compound & space group & case & functional & remark & result & lab value \\
\hline
RuTiZr & I4mm, #107 & - & HSE12s & - & near-Fermi-level density of states (DOS, window half-width ≈ 0.2 eV) 0.771 states/eV per atom; average band velocity magnitude at E$_F$ 3.540 10⁵ m/s & - \\
Ti2Ru3 & I4/mmm & - & r2SCAN+SOC & - & near-Fermi-level density of states (DOS, window half-width ≈ 0.2 eV) 0.703 states/eV per atom & - \\
CGe$_2$Si$_2$ & Imm2, #44 & - & PBEsol & - & near-Fermi-level density of states (DOS, window half-width ≈ 0.2 eV) 0.092 states/eV per atom; Hill shear modulus 65.36 GPa; Young's modulus (Voigt–Reuss–Hill average) 163.0 GPa; Poisson's ratio from the Hill-averaged bulk and shear moduli 0.247; calculated Vickers hardness (empirical relation) 9.869 GPa; speed of sound (longitudinal, polycrystalline) 6.772 km/s & - \\
AuTa$_2$ & I4/mcm, #140 & in the Zr$_2$Au lattice & rev-vdW-DF2 & - & near-Fermi-level density of states (DOS, window half-width ≈ 0.2 eV) 1.107 states/eV per atom & - \\
NiPt$_2$W & I4/mmm, #139 & - & HISS & - & near-Fermi-level density of states (DOS, window half-width ≈ 0.2 eV) 0.391 states/eV per atom; average band velocity magnitude at E$_F$ 5.036 10⁵ m/s; Hill shear modulus 137.8 GPa; Young's modulus (Voigt–Reuss–Hill average) 362.5 GPa; second-order elastic constant C$_{11}$ 428.5 GPa; second-order elastic constant C$_{12}$ 291.1 GPa & - \\
Zr2MoC & P-6m2 & - & BEEF-vdW & - & near-Fermi-level density of states (DOS, window half-width ≈ 0.2 eV) 1.030 states/eV per atom & - \\
CrN & P$\bar{6}$2m, #189 & - & PBEsol & - & near-Fermi-level density of states (DOS, window half-width ≈ 0.2 eV) 0.793 states/eV per atom; spin polarization ratio near the Fermi energy 21.88 %; largest single-site spin moment (m$_{max}$) 1.023 μ_B & CrN (NaCl type): ordered moment = 2.4 μB (for Cr, low temperature, neutron diffraction) \\
ZnAg$_2$Pt$_2$ & I4/mmm, #139 & - & PBEsol & - & near-Fermi-level density of states (DOS, window half-width ≈ 0.2 eV) 0.297 states/eV per atom; Hill shear modulus 55.72 GPa; Young's modulus (Voigt–Reuss–Hill average) 151.1 GPa; second-order elastic constant C$_{11}$ 273.4 GPa; second-order elastic constant C$_{12}$ 101.0 GPa; second-order elastic constant C$_{13}$ 155.1 GPa & - \\
Nb$_2$HfSe$_6$ & P$\bar{3}$1m, #162 & - & vdW-DF-cx & - & near-Fermi-level density of states (DOS, window half-width ≈ 0.2 eV) 0.519 states/eV per atom & - \\
L12 Pd$_3$Ti & - & +1.5% biaxial strain in (111), no Poisson relaxation & PBEsol & doubtful: the average over energy may be far from the value at the Fermi level itself, and can even change the other way & near-Fermi-level density of states (DOS, window half-width ≈ 0.2 eV) 0.609 states/eV per atom & - \\
Zn$_2$AuLaGe & Imm2, #44 & - & PBEsol+SOC & - & near-Fermi-level density of states (DOS, window half-width ≈ 0.2 eV) 0.355 states/eV per atom & - \\
ScLaC & Pmmn, #59 & - & PBEsol & - & near-Fermi-level density of states (DOS, window half-width ≈ 0.2 eV) 1.082 states/eV per atom; Hill shear modulus 21.16 GPa; Young's modulus (Voigt–Reuss–Hill average) 54.65 GPa; ρ$_{0λ}$ averaged over transport directions 17.60 10⁻¹⁶ Ω m²; Poisson's ratio from the Hill-averaged bulk and shear moduli 0.291; speed of sound (longitudinal, polycrystalline) 3.837 km/s & - \\
TiHfCN & I4$_1$md, #109 & - & HISS & - & near-Fermi-level density of states (DOS, window half-width ≈ 0.2 eV) 0.204 states/eV per atom & - \\
BaAs & C2/m, #12 & - & PBEsol & - & near-Fermi-level density of states (DOS, window half-width ≈ 0.2 eV) 0.133 states/eV per atom; Hill shear modulus 18.47 GPa; Young's modulus (Voigt–Reuss–Hill average) 47.48 GPa; Poisson's ratio from the Hill-averaged bulk and shear moduli 0.285; speed of sound (longitudinal, polycrystalline) 3.339 km/s; shear sound speed (polycrystalline) 1.830 km/s & - \\
L12-ordered PtFe$_3$ & - & - & PBEsol & - & near-Fermi-level density of states (DOS, window half-width ≈ 0.2 eV) 1.181 states/eV per atom; average band velocity magnitude at E$_F$ 3.118 10⁵ m/s; spin polarization ratio near the Fermi energy -33.53 %; largest single-site spin moment (m$_{max}$) 2.617 μ_B & ordered moment = 2.7 μB (for Fe) \\
YZrAl4 & F-43m & - & WC & - & near-Fermi-level density of states (DOS, window half-width ≈ 0.2 eV) 0.371 states/eV per atom & - \\